Calculated properties

InAlMgSe4 in Imma, No. 74 | r2SCAN+D3(BJ) (remark: doubtful: it includes the strain energy of another functional's geometry) | energy of formation: -1.01 eV/atom
CuTi4AgPt4 in Pmm2, No. 25 | MS-PBEl (remark: doubtful: it includes the strain energy of another functional's geometry) | energy of formation: -0.69 eV/atom
thorium nitride iodide in P4/nmm, No. 129 | B3PW91 | computed smallest direct gap: 4.143 eV
magnesium niobate in C2/m, No. 12 | GGA-PBEsol | shear modulus (Hill average): 46.75 GPa | Young's modulus (Hill average): 123.1 GPa | Poisson's ratio (Hill average): 0.317 | longitudinal speed of sound in a polycrystal: 6.164 km/s | transverse speed of sound in a polycrystal: 3.194 km/s
SiGe in R-3m, +2% biaxial strain in the (11-20) plane | HSE06 | computed smallest direct gap: 1.241 eV
Hg3ZnSeTe3 in Cm | MACE-MPA-0 (machine-learned potential) | bulk modulus: 37 GPa
Sn6SiO8 in F-43m | SevenNet-0+D3(BJ) (machine-learned potential) | volume: 17.8 Å³/atom; vs measured: Sn6SiO8 (P63mc): volume 18.77 Å³/atom (diffraction)
AlPt2Mo in P4/mmm, No. 123 | LDA | volume: 14.3 Å³/atom
AlOsO4 in P21/c, No. 14 | CHGNet 0.3.0 (machine-learned potential) | bulk modulus: 180 GPa
MgMnNi4Au2N2 in I4/mmm, -3% biaxial strain in the (100) plane | PBEsol+DMFT (remark: not the ground state) | largest lasting moment of a d shell in the paramagnet: 3.351 μB | largest instantaneous moment of a d shell: 3.543 μB
GeTe3 in P4/mmm | SCAN | energy of formation: 0.04 eV/atom
NiZnTa in P63/mmc, No. 194 | r²SCAN | density of states within about 0.2 eV of the Fermi level: 0.519 states/eV per atom | Drude plasma energy (mean over directions): 4.307 eV | Drude plasma energy (in the basal plane): 3.274 eV | Drude plasma energy (along c): 5.849 eV | resistivity times mean free path, ρλ (mean over directions): 12.50 10⁻¹⁶ Ω m² | resistivity times mean free path, ρλ (in the basal plane): 18.07 10⁻¹⁶ Ω m²